Calculated properties

- Cs2RbLaBr6 (P21/c): r²SCAN+rVV10 shifted to the HSE06 gap 589 nm refractive index along an indicatrix axis inclined at 20° to a 1.69, refractive index (589 nm, 53° from c) 1.69, index of refraction for b-polarized light (589 nm) 1.70
- WSe2 (#187): r²SCAN+rVV10 shifted to the HSE06 gap refractive index at 589 nm (E ⊥ c) 4.68, real part of the refractive index for E ∥ c at 589 nm 3.13; vs measured: WSe2 (P63/mmc): refractive index 3.99 (at 1550 nm, in the basal plane, spectroscopic ellipsometry), refractive index 4.5
- AgSbTeO6 (#163): r²SCAN shifted to the HSE06 gap refractive index at 589 nm (E ⊥ c) 2.05, real part of the refractive index for E ∥ c at 589 nm 2.00
- CaY2Te4 (#10): r²SCAN shifted to the HSE06 gap + spin-orbit coupling refractive index (589 nm, 30° from c) 3.03, index of refraction for b-polarized light (589 nm) 3.28, 589 nm refractive index along an indicatrix axis inclined at 12° to a 3.45
- C10H16FeN6O2 (#9): r²SCAN+rVV10 shifted to the HSE06 gap refractive index (589 nm, 30° from c) 1.79, index of refraction for b-polarized light (589 nm) 1.98, 589 nm refractive index along an indicatrix axis inclined at 20° to a 2.01
- MnGaNbO6 (#102): r²SCAN+U shifted to the HSE06 gap refractive index at 589 nm (E ⊥ c) 2.49, real part of the refractive index for E ∥ c at 589 nm 2.63
- NaRuO4 (#88): r²SCAN shifted to the HSE06 gap refractive index at 589 nm (E ⊥ c) 2.31, real part of the refractive index for E ∥ c at 589 nm 2.90
- KNiIrCl6 (#149): r²SCAN+U+rVV10 shifted to the HSE06 gap refractive index at 589 nm (E ⊥ c) 1.92, real part of the refractive index for E ∥ c at 589 nm 1.85
- C6H8AgBrN2 (#14): r²SCAN+rVV10 shifted to the HSE06 gap index of refraction for b-polarized light (589 nm) 1.74, 589 nm refractive index along an indicatrix axis inclined at 28° to a 1.88, refractive index (589 nm, 17° from c) 1.93
- CaBi2B4O10 (P-1): r²SCAN shifted to the HSE06 gap + spin-orbit coupling refractive index at 589 nm in a direction 3° from the b axis 1.94, refractive index (589 nm, 49° from c) 2.00, 589 nm refractive index along an indicatrix axis inclined at 32° to a 2.01
- Cs4Ti3S14 (#15): r²SCAN+rVV10 shifted to the HSE06 gap refractive index (589 nm, 9° from c) 2.43, index of refraction for b-polarized light (589 nm) 2.44, refractive index n for 589 nm light polarised nearly normal to the b–c plane 2.92
- NaLiO (P4/nmm): r²SCAN shifted to the HSE06 gap refractive index at 589 nm (E ⊥ c) 1.63, real part of the refractive index for E ∥ c at 589 nm 1.66